Calculated properties

Task: estimate the DFT-r2SCAN result for cubic perovskite NbSrO$_{3}$ (uniaxial [110] strain of -1.5%, laterally clamped) (remark: doubtful).
Answer: N(E) within ~0.2 eV of E$_{F}$ 0.238 states/eV per atom

Q: What does DFT-r2SCAN give for Al$_{3}$P$_{2}$As (space group P3m1, no. 156)?
A: The calculated minimum direct band gap is 2.812 eV.

Task: estimate the DFT-PBE result for the tantalum niobium nitride TaNbN$_{2}$ (space group Pmmn, no. 59) (pressurized to 2.5 GPa).
Answer: V/N 11 A^3/atom

Task: estimate the AM05 result for Mo2Co (space group Fm-3m) (at 3 GPa).
Answer: calculated E$_{g}$ 0.0 eV

Task: estimate the PBEsol+D3 result for the copper gallium aluminum selenide Cu$_{2}$GaAlSe$_{4}$ (space group I$\bar{4}$, no. 82).
Answer: formation energy per atom -0.5 eV/atom

Task: estimate the rigid-ion Morse (force field) result for the barium strontium titanium oxide Ba$_{2}$SrTi$_{3}$O$_{9}$ (space group Cmmm, no. 65).
Answer: Voigt–Reuss–Hill shear modulus 89.33 GPa, VRH-averaged elastic modulus E 226.9 GPa, VRH Poisson's ratio 0.270, longitudinal sound speed in the polycrystalline material 7.040 km/s, isotropic aggregate V$_{S}$ 3.952 km/s and Debye temperature (elastic) 563.0 K

Task: estimate the PET-OMat-S (machine-learned potential) result for the lithium zinc phosphide LiZnP (space group F$\bar{4}$3m, no. 216) (uniaxially strained by -0.5% along [001]).
Answer: V/N 16 A^3/atom
As measured, unstrained LiZnP (F-43m) has a volume of 16.08 Å³/atom (diffraction).

Task: estimate the DFT-PBEsol result for the Ga-Al-Bi compound GaAlBi$_{2}$ (space group P3m1, no. 156) (+1% (0001) biaxial strain).
Answer: lattice strain perpendicular to the (0001) planes -0.497 %

Q: What does SevenNet-0 (machine-learned potential) give for the hafnium zirconium titanium selenide HfZr$_{2}$TiSe$_{8}$ (space group P$\bar{4}$m2, no. 115)?
A: The V/N is 23 A^3/atom.

Q: What does DFT-r2SCAN give for B$_{2}$SbAs (space group P$\bar{4}$m2, no. 115)?
A: The c$_{33}$ is 240.0 GPa, the c$_{44}$ is 125.5 GPa, the VRH Poisson's ratio is 0.152, the empirical Vickers hardness estimate is 16.35 GPa, the longitudinal sound speed in the polycrystalline material is 6.800 km/s and the isotropic aggregate V$_{S}$ is 4.356 km/s.

Task: estimate the DFT-HSE06 result for a sheet of WSSe (-2% biaxial strain in its plane) (remark: doubtful: the step to a band edge, which was taken from another method's bands, may not hold here).
Answer: calculated E$_{g}$ 2.3 eV

Task: estimate the HSEsol result for Na$_{2}$K$_{2}$GeSe$_{4}$ (space group Fddd, no. 70).
Answer: calculated E$_{g}$ 2.3 eV

Task: estimate the SevenNet-0+D3(BJ) (machine-learned potential) result for ZnO (space group R3m).
Answer: V/N 12 A^3/atom
Measurements on ZnO (P63mc) find a volume of 11.90 Å³/atom (293 K, diffraction).

Q: What does DFT-PBE give for AlB2-type TaB$_{2}$ (space group P6/mmm, no. 191) (pressurized to 4 GPa)?
A: The V/N is 9 A^3/atom.
When TaB2 (P6/mmm) at ambient pressure is measured, the volume is 8.93 Å³/atom (diffraction).

Q: What does DFT (LDA) give for Ge$_{3}$N$_{4}$ (space group P31c, no. 159)?
A: The formation energy per atom is -0.5 eV/atom.
Measurements on Ge3N4 (phase not stated) find a formation enthalpy of -65.3 kJ/mol (298 K).

Q: What does PBE+U give for the magnesium cadmium zinc selenide MgCd$_{2}$Zn$_{3}$Se$_{6}$ (space group P31m, no. 157) (uniaxially strained by -1.2% along [1$\bar{1}$00])?
A: The calculated minimum direct band gap is 1.391 eV.

Q: What does DFT (LDA) give for W$_{3}$GeSi$_{5}$ (space group Fmm2, no. 42) (remark: doubtful)?
A: The N(E) within ~0.2 eV of E$_{F}$ is 0.097 states/eV per atom.

Q: What does PET-OMAD-S (machine-learned potential) give for the lithium bismuth titanium oxide LiBiTi$_{2}$O$_{6}$ (space group P4/mmm, no. 123)?
A: The V/N is 11 A^3/atom.

Task: estimate the PBE+D3(BJ) result for LiSiH3O3 (space group Pna21).
Answer: formation energy per atom -1.4 eV/atom

Task: estimate the DFT-r2SCAN result for a sheet of Sn3SSe5 (+2% biaxial strain in its plane).
Answer: average nearest-neighbor distance 2.690 Å, thickness d from the bottommost to the topmost atom 3.138 Å, shortest center-to-vertex distance in the Sn coordination polyhedron 2.608 Å and longest Sn bond length in the first coordination shell 2.755 Å

Q: What does DFT-PBE give for α-Si$_{3}$N$_{4}$ (remark: doubtful)?
A: The orientationally averaged effective hole mass (harmonic average) is 1.404 m0.

Task: estimate the DFT-PBEsol result for TiCo2Al (space group P4/mmm) (-2.4% uniaxial strain along [001], other dimensions held) (remark: without LO-TO splitting).
Answer: highest phonon wavenumber at q = 0 (without LO–TO splitting) 433 1/cm

Q: What does PET-OMAD-S+D3(BJ) (machine-learned potential) give for Sb$_{2}$SeTe$_{2}$ (space group R3m, no. 160)?
A: The c$_{44}$ is 44.63 GPa and the VRH Poisson's ratio is 0.288.

Q: What does rSCAN give for PtPdNi2Si4 (space group Pm)?
A: The calculated E$_{g}$ is 0.0 eV.